With PET-OMat-S (machine-learned potential), we obtain for SrCuGaN (No. 129) an elastic constant C44 of 23.89 GPa, a νH of 0.331, a polycrystalline longitudinal sound velocity of 4.542 km/s, a polycrystalline shear wave velocity of 2.284 km/s and a Debye temperature from elastic wave velocities of 292.9 K.
Calculations on a Ga substitutional on vanadium in MgVO3 (No. 63) (1 in every 6 substituted) with r²SCAN+rVV10 yield a net μ_spin per cell of 4 μB and a maximum spin magnetic moment on a single atom of 0.740 μB.
Calculations on LaIrGe2(001) (No. 63) (8.7 Å thin film) with GAM yield a calculated bandgap energy of 0.00 eV.
Calculations on a Sn substitutional on Pt in Pt3Al (No. 221) (1 in every 24 substituted) with AM05 (remark: doubtful: it includes the strain energy of another functional's geometry) yield a ΔE_sub of -0.10 eV.
With PBEsol, we obtain for Pd4PtTe (No. 12) a V/N of 15.6 Å³ per atom.
With r²SCAN, we obtain for the (010) surface of RuBiAs (P21/c) (6.4 Å film) an E_vac − EF of 4.42 eV.
With HSE12, we obtain for Y5AsSb4(100) (No. 139) (4.3 Å thin film) a conduction band minimum below the vacuum level of 3.38 eV.
Calculations on Cs2PbSbH(010) (No. 11) (7.0 Å thin film) with PBEsol+D3(BJ) yield an E_vac − E_VBM of 2.72 eV.
Calculations on Rh3Ni4 (No. 139) with r²SCAN yield a formation enthalpy of 0.04 eV/atom.
With r²SCAN+rVV10, we obtain for an In substitutional on Ga in Mn2Ir2Co2GaSi (No. 115) (1 in every 4 substituted) an average DOS within approximately ±0.4 eV of the Fermi level of 0.382 states/eV per atom, a spin polarization P close to the Fermi level of 54.93 %, a net μ_spin per cell of 36.57 μB and a maximum spin magnetic moment on a single atom of 3.560 μB.
Calculations on a neutral P vacancy (site 2 of 8) in In3Ga4AlP8 (No. 6) (32-atom simulation cell) with TPSS (remark: doubtful: the moment doesn't fit the electron count, so bands are partly filled on this k-mesh) yield a net μ_spin per cell of 0.629 μB and a maximum spin magnetic moment on a single atom of 0.077 μB.
With PBEsol, we obtain for BaNi2Si (No. 59) a bulk modulus K of 70 GPa.
With r²SCAN, we obtain for a Ni substitutional on Fe in FeIr5 (No. 123) (1 in every 8 substituted) (remark: doubtful) an average DOS within approximately ±0.4 eV of the Fermi level of 0.843 states/eV per atom, a spin polarization P close to the Fermi level of 1.95 %, a net μ_spin per cell of 4.35 μB and a maximum spin magnetic moment on a single atom of 3.090 μB.
With PBEsol, we obtain for the (010) surface of R-Nb2O5 (C2/m) (7.6 Å film) a calculated smallest valence-to-conduction band gap at the same k-point of 2.861 eV. Experiment gives bulk Nb2O5 (orthorhombic, Pbam) a band gap of 3.5 eV.
Calculations on a sheet of GeS (No. 156) (5L) with r²SCAN+rVV10 (remark: doubtful: so small a gap may close between the k-points) yield a calculated bandgap energy of 0.05 eV. Experimentally, GeS (Pnma) has a band gap of 1.6 eV (nanostructure, 60 layers, absorption edge).
With PET-OMAD-S (machine-learned potential), we obtain for Zr2AlSi2 (No. 15) a bulk modulus K of 124 GPa.